First-principles data

[evGW0@PBEsol] Ba₂GeSe₂S₂ (P2₁/m, No. 11), at the lattice parameters of Ba₂SiSe₂S₂: calculated smallest direct gap = 3.234 eV
[DFT (r2SCAN)] ordered Mg₀.₂₅Hg₀.₂₅Zn₀.₅Te₀.₂₅Se₀.₇₅ (Cm, No. 8), (001) plane strained biaxially by -1.5%: calculated band gap = 1.28 eV
[DFT (r2SCAN)] HfSi₂C₃ (P3m1, No. 156), 6 GPa: volume = 11.8 Å³ per atom
[DFT (r2SCAN)] TaWMo4CuIr (Pmm2): volume = 15.3 Å³ per atom
[DFT (r2SCAN)] ordered Mg₀.₅Zn₀.₅HfPt₂ (R3̄m, No. 166), -1.2% strain applied along the [0001] axis: volume = 16.6 Å³ per atom
[DFT (PBEsol)] Pb₃STe₂ (P3m1, No. 156): volume = 38.5 Å³ per atom
[hybrid DFT (HSE06)] CrMo₃C₂N₂ (P3m1, No. 156): bulk modulus = 391 GPa
[DFT (LDA)] antimony(III) sulfide (P2₁/m, No. 11): volume = 23.9 Å³ per atom [observed: Sb2S3 (Pnma): volume 24.38 Å³/atom (293 K, diffraction)]
[PET-OMat-S (machine-learned potential)] V3Nb (Cmcm) (remark: without LO-TO splitting): top optical phonon = 258 cm⁻¹
[PET-OMat-S (machine-learned potential)] Zr₂V₃Cr (R3̄m, No. 166): volume = 16.2 Å³ per atom
[DFT (r2SCAN)] Y₃Pd₂Mg (P4/mmm, No. 123): energy of formation = -0.64 eV per atom
[r2SCAN+rVV10] Pb₃Cl₄Br₂ (P3̄m1, No. 164): volume = 29.7 Å³ per atom
[r2SCAN+D3(BJ)] C₂H₆Zn (P2₁/c, No. 14), 2 GPa: calculated band gap = 4.67 eV
[hybrid DFT (HSE06)] Ta₂Mo₈AlNi (P1̄, No. 2): calculated band gap = 0.00 eV
[MACE-MPA-0 (machine-learned potential)] Al₃NO₇ (R3m, No. 160): energy of formation = -2.14 eV per atom
[SOGGA] HfZr2Ru4Ge2Si2 (Immm): energy of formation = -0.80 eV per atom
[hybrid DFT (HSE06)] ordered InAlAs₀.₅P₂.₅ (I4̄m2, No. 119) (remark: doubtful: it includes the strain energy of another functional's geometry): energy of formation = -0.27 eV per atom
[evGW0@r2SCAN] potassium hexafluorophosphate (R3̄, No. 148), shear strain of +5.4% between the [0001] and [112̄0] directions: calculated band gap = 13.18 eV
[mBEEF] V₅Pd₂ (I4/mmm, No. 139): density of states within about 0.2 eV of the Fermi level = 0.985 states/eV per atom
[DFT (r2SCAN)] Rb₂NbBr₆ (C2/m, No. 12): energy of formation = -1.63 eV per atom
[DFT (PBEsol)] Ac₂HfN₂Te₂ (I4/mmm, No. 139): transverse speed of sound in a polycrystal = 2.386 km/s, elastic Debye temperature = 276.4 K
[rSCAN] TiNbMo₃Al₃ (Pmm2, No. 25), shear strain of +4.5% between the [100] and [001] directions: density of states within about 0.2 eV of the Fermi level = 0.629 states/eV per atom
[MACE-MPA-0 (machine-learned potential)] Pb2TiSnO6 (Fm-3m): energy of formation = -1.98 eV per atom
[hybrid DFT (HSE06)] MgCu₅S₃Te₃ (P3m1, No. 156): density of states within about 0.4 eV of the Fermi level = 0.495 states/eV per atom
[DFT (PBEsol)] Fe₃Ge (Pm3̄m, No. 221): orbital moment of the most magnetic element = 0.054 μB
[HSEsol] ordered Mg₀.₆Hg₀.₄Te (I4̄m2, No. 119): calculated band gap = 1.31 eV
[PET-OMat-S (machine-learned potential)] ScNbZr6 (P-6m2) (remark: without LO-TO splitting): top optical phonon = 207 cm⁻¹
[rVV10] C₄MnNS₅ (C2/c, No. 15), 4 GPa: volume = 17.9 Å³ per atom
[hybrid DFT (HSE06)] FePd2Se2 (Ibam): net moment = 0.46 μB per atom
[optB88-vdW] AgCd₂GaSe₄ (Pm, No. 6) (remark: doubtful: it includes the strain energy of another functional's geometry): energy of formation = -0.44 eV per atom
[MACE-MPA-0 (machine-learned potential)] LuMnAl (Imma, No. 74): shear modulus (Hill average) = 44.17 GPa, Young's modulus (Hill average) = 111.6 GPa, Poisson's ratio (Hill average) = 0.264, longitudinal speed of sound in a polycrystal = 4.196 km/s, transverse speed of sound in a polycrystal = 2.377 km/s, elastic Debye temperature = 299.2 K
[r2SCAN+rVV10+SOC] Mo₃Ru₄Ti (I4/mmm, No. 139): volume = 14.6 Å³ per atom